Computed values

Q: What does DFT (LDA) give for GeSi5 (P3m1) (+2.4% uniaxial strain along [11-20])?
A: The energy relative to the unstrained cell is 5.395 meV/atom and the uniaxial stress, positive in tension is 3.450 GPa.

Q: What does DFT-r2SCAN give for Ge₃SnSe₂Te₂ (P4mm)?
A: The electron effective mass is 0.21 electron masses.

Task: estimate the DFT (LDA) result for IrCaSr₂O₆ (P2₁/c) (remark: not the ground state).
Answer: density of states within about 0.4 eV of the Fermi level 0.470 states/eV per atom and spin polarisation near the Fermi level 10.85 %

Q: What does PET-OMAD-S (machine-learned potential) give for orthorhombic chromium monoboride (under +1.5% shear between [001] and [010])?
A: The energy relative to the unstrained cell is 1.163 meV/atom and the shear stress is 3.049 GPa.

Task: estimate the GW (G0W0 from HSE06) result for AGS (AgGaS₂) (P3m1).
Answer: calculated smallest direct gap 2.354 eV
In experiments on AgGaS2 (I-42d), the band gap is 2.7 eV (77 K, photoluminescence excitation).

Task: estimate the SCAN result for Pd₈WNb (P4/m).
Answer: formation energy -0.23 eV per atom

Task: estimate the WC result for MoFe₂ (P6₃/mmc) (remark: doubtful).
Answer: magnetic moment 0.40 μB per atom

Task: estimate the r2SCAN+rVV10 result for CdTeMoO₆ (P4̄2₁m) (ε_[110] = +1%, uniaxial).
Answer: volume 13.9 Å³ per atom
Measurements on unstrained CdTeMoO6 (P-421m) find a volume of 14.07 Å³/atom (293 K, diffraction).

Task: estimate the MS-PBEl result for AlNi₂AgTe₄ (I4̄2m).
Answer: calculated band gap 0.00 eV

Task: estimate the rev-vdW-DF2 result for Ta₂WS₂Se₄ (Cm).
Answer: formation energy -0.87 eV per atom

Q: What does DFT-PBEsol give for Co₃Ir (Imm2) (+0.8% biaxial strain parallel to (001))?
A: The volume is 11.6 Å³ per atom.

Task: estimate the r2SCAN50 result for Cd2ZnSSe2 (Cmc21) (+1.2% uniaxial strain along [100]).
Answer: calculated band gap 4.51 eV

Task: estimate the PET-OMat-S (machine-learned potential) result for Os₂Y (Fd3̄m).
Answer: lowest optical phonon at the zone centre (negative if imaginary) 40.64 cm⁻¹

Q: What does PET-OMat-S (machine-learned potential) give for Ga₆N₂P₃As (Cm)?
A: The formation energy is -0.27 eV per atom.

Task: estimate the DFT-HSE06 result for NbPt4S6Se4 (P3m1) (+2.4% uniaxial strain along [11-20]).
Answer: calculated band gap 0.00 eV

Q: What does r2SCAN+D3(BJ) give for C₁₀H₄N₂S₂ (P1̄) (4 GPa)?
A: The hole mass (harmonic mean over directions) is 1.178 m_e.

Q: What does PBEsol+DMFT give for Ir₃Cr (Pm3̄m) (under +1.5% shear between [110] and [001])?
A: The largest lasting moment of a d shell in the paramagnet is 0.976 μB, the largest instantaneous moment of a d shell is 2.245 μB and the mass enhancement of the quasiparticles is 1.686.

Task: estimate the DFT (LDA) result for Heusler AlCo₂Nb (Fm3̄m) (2 GPa).
Answer: density of states within about 0.2 eV of the Fermi level 0.717 states/eV per atom, mean Fermi velocity 2.307 10⁵ m/s, spin polarisation near the Fermi level 3.04 % and largest spin moment on one atom 0.815 μB
Experimentally, AlCo2Nb (Fm-3m) at ambient pressure has an ordered moment of 0.67 μB (for Co).

Q: What does DFT-r2SCAN give for Mg2PbO4 (C2/m)?
A: The formation energy is -2.08 eV per atom.

Q: What does PET-OMAD-S+D3(BJ) (machine-learned potential) give for GaIn₃TeSe₃ (Cm)?
A: The volume is 27.4 Å³ per atom.

Task: estimate the DFT-PBEsol result for potassium niobium oxide (KNbO₃) (P4mm) (under +5.4% shear between [110] and [001]) (remark: doubtful: the cells may differ in a second way, such as a distortion that only some of them made, so their differences needn't come from the stated change).
Answer: electron effective mass 0.51 electron masses

Q: What does DFT-PBEsol give for KRbS₅ (Cm) (in the RbKSe₅ lattice)?
A: The electron effective mass is 1.39 electron masses.

Q: What does WC give for LiNO3 (R-3c) (+1.5% uniaxial strain along [1-100])?
A: The calculated smallest direct gap is 3.409 eV.

Task: estimate the vdW-DF2 result for CrRbTe₂O₈ (P3̄) (remark: doubtful: it relaxed to a cell whose proportions differ from the given one's by over 8%).
Answer: magnetic moment 0.25 μB per atom

Task: estimate the HISS result for orthorhombic CuSrO₂.
Answer: volume 13.7 Å³ per atom

Q: What does DFT-r2SCAN give for Cr3Si-type PtV₃ (-1% biaxial strain parallel to (001))?
A: The density of states within about 0.2 eV of the Fermi level is 1.347 states/eV per atom, the energy relative to the unstrained cell is 4.223 meV/atom and the mean in-plane stress, positive in tension is -5.037 GPa.

Task: estimate the DFT-PBEsol result for CaLaIn4 (F-43m).
Answer: bulk modulus 54 GPa

Task: estimate the DFT-PBEsol result for Hg₅Cu₄Mn (P4/mmm) (remark: doubtful).
Answer: spin polarisation near the Fermi level -20.84 %, magnetocrystalline anisotropy (positive for an easy axis) 0.052 meV/atom and magnetocrystalline anisotropy per volume (positive for an easy axis) 0.515 MJ/m³

Task: estimate the GAM result for Ba₂OTe (P4/nmm).
Answer: hole mass (harmonic mean over directions) 0.749 m_e and median energy of the optical transitions 4.851 eV

Q: What does DFT-r2SCAN give for anti-rutile dititanium nitride (ε_[001] = -1.5%, uniaxial)?
A: The lattice constant a is 4.951 Å, the lattice constant c is 2.977 Å, the density is 4.995 g/cm³, the mean distance to the nearest neighbour is 2.058 Å, the shortest distance from N to its first shell of neighbours is 2.058 Å and the longest distance from N to its first shell of neighbours is 2.079 Å.
Experimentally, unstrained Ti2N (P42/mnm) has a density of 4.91 g/cm³ (X-ray density). Experimentally, unstrained Ti2N (rutile, P42/mnm) has a = 4.945, c = 3.034 Å.

Task: estimate the DFT-PBEsol result for bismuth cobaltate (BiCoO₃) (R3m) (remark: doubtful).
Answer: formation energy -1.10 eV per atom

Task: estimate the DSH result for MnMgRb₂F₆ (P4/mmm) (+1% biaxial strain parallel to (001)) (remark: not the ground state).
Answer: largest spin moment on one atom 4.724 μB